Calculated properties

| crystal | symmetry | system | method | result | lab value |
|---|---|---|---|---|---|
| Cd3SeTe2 | Cm | -1% uniaxial strain along [001] | PBE | electron effective mass 0.06 m_e | - |
| GaTlSeTe | R3m | - | PBE+D3(BJ) | crystal density 6.646 g/cm^3; average nearest-neighbor distance ⟨d_NN⟩ 2.665 Å; unit-cell parameter a 4.100 Å; lattice parameter c 24.75 Å; mean Tl-site bond distance (CN = 4) 2.812 Å | - |
| Al3BN4 | Pm | - | HSE06@PBE | computed band gap 5.52 eV | - |
| Zr2Ag | I4/mmm | - | r2SCAN | cell volume per atom 21.3 Å³/atom | volume 21.08 Å³/atom (diffraction) |